Formula & Space group & Method & Remark & V/N [Å3/atom] & experiment \\
\hline
Mg2AuAl & Fmmm & DFT-PBEsol & doubtful: it relaxed to a cell whose proportions differ from the given one's by over 8% & 17.7 & - \\
Ag2MoO4 & Fd-3m & SCAN+rVV10 & - & 14.1 & volume 14.45 Å³/atom (298 K, diffraction) \\
Rh3Cu2Ag2 & Cmcm & DFT-PBEsol & - & 13.9 & - \\
Y2PdAuAl4 & Pm & DFT (r2SCAN) & - & 19.1 & - \\
NaTiIrSn & F-43m & DFT-PBEsol & - & 16.5 & - \\
PbCd4Te5 & Imm2 & PET-OMat-S (machine-learned potential) & - & 38.7 & - \\
CrMo2Co5 & Cmmm & DFT-PBEsol & - & 11.3 & - \\
Rb3CrF6 & Fm-3m & hybrid DFT (HSE06) & - & 18.8 & - \\
CaPtPdGe2 & I-4m2 & MACE-MPA-0 (machine-learned potential) & - & 19.1 & - \\
AlGa5P2As4 & C2/m & DFT-PBEsol & - & 17.9 & - \\
Y2Ag & P-62m & DFT-PBEsol & - & 26.3 & - \\
Si & C2/m & PET-MAD-S 1.6 (machine-learned potential) & - & 21.7 & Si (Fd-3m): volume 20.02 Å³/atom (300 K, diffraction) \\